First-principles data

We ran r2SCAN on Cu9Ti2O22B6 (P-1) and found that its volume is 11.0 Å^3/atom. When it is measured, the volume is 10.87 Å³/atom (diffraction).
We ran r²SCAN+rVV10 on InLaBaS4 (P2_1/m) and found that its volume is 27.4 Å^3/atom.
We ran r2SCAN on Ru2TbP2 (I4/mmm) and found that its volume is 15.6 Å^3/atom.
We ran r2SCAN on Pd2Ni2Ti2HfAs4 (Pm) and found that its volume is 15.9 Å^3/atom.
When Ca4FeN4 (Ibca) is calculated with r2SCAN, the volume is 14.6 Å^3/atom.
We ran r2SCAN on Cu3PdNi (P-1) and found that its volume is 12.0 Å^3/atom.
We ran r2SCAN on InAu2U (Fm-3m) and found that its volume is 21.9 Å^3/atom. In the lab, it shows a volume of 21.15 Å³/atom (diffraction).
When Ag14AuBi (Amm2) is calculated with r2SCAN, the volume is 18.1 Å^3/atom.
When GaYCa2O (P4/mmm) is calculated with r2SCAN, the volume is 21.1 Å^3/atom.
When Sn2InMgSr (I-4m2) is calculated with r2SCAN, the volume is 29.0 Å^3/atom.
When Tl2Al2O(PO4)2 (P-1) is calculated with r2SCAN, the volume is 15.4 Å^3/atom.
When ordered CeAs0.25P0.75 (Pmmm) is calculated with r²SCAN+rVV10, the volume is 26.1 Å^3/atom.
We ran r2SCAN on UEu2SrO6 (P2_1/c) and found that its volume is 15.8 Å^3/atom.
When AgPd9Mn2 (P4/mmm) is calculated with r2SCAN, the volume is 15.1 Å^3/atom.
When AlRh4Y2Ge3 (P-4m2) is calculated with r2SCAN, the volume is 17.5 Å^3/atom.
We ran r²SCAN+rVV10 on K3Tl4InI8 (R-3m) and found that its volume is 42.4 Å^3/atom.
When Ir5NbTi2 (Pbam) is calculated with r2SCAN, the volume is 15.0 Å^3/atom.
We ran r2SCAN on Sc4NiAl12 (Im-3m) and found that its volume is 16.8 Å^3/atom.
We ran r2SCAN on InAl2C (P63/mmc) and found that its volume is 14.8 Å^3/atom.
When Na3O2H (Ima2) is calculated with r2SCAN, the volume is 13.8 Å^3/atom.
We ran r²SCAN+U on V6CrSb3O24 (R3) and found that its volume is 15.6 Å^3/atom.
When Ga8Zn3Sr3 (C2/m) is calculated with r2SCAN, the volume is 20.6 Å^3/atom.
When ThCe2Ca3As6 (C2/m) is calculated with r²SCAN+rVV10, the volume is 26.6 Å^3/atom.
We ran r²SCAN+U on Sr4CuRh2O9 (C2) and found that its volume is 13.5 Å^3/atom.
We ran r²SCAN+rVV10 on InHF (C2/m) and found that its volume is 15.5 Å^3/atom.
We ran r2SCAN on Cd2K2Cs4O (C2/m) and found that its volume is 48.6 Å^3/atom.
We ran r2SCAN on Pt2RhSc5 (Pbam) and found that its volume is 19.4 Å^3/atom.
We ran r2SCAN on AlZnAu6Ba2 (R-3m) and found that its volume is 24.3 Å^3/atom.
We ran r2SCAN on La6In5Ge (Cmmm) and found that its volume is 29.9 Å^3/atom.
When Bi2BaF8 (C2/m) is calculated with r2SCAN, the volume is 15.2 Å^3/atom.
When TaCoRu2 (P4/mmm) is calculated with r2SCAN, the volume is 13.8 Å^3/atom.
When TlCaSbI6 (P312) is calculated with r²SCAN+rVV10, the volume is 43.5 Å^3/atom.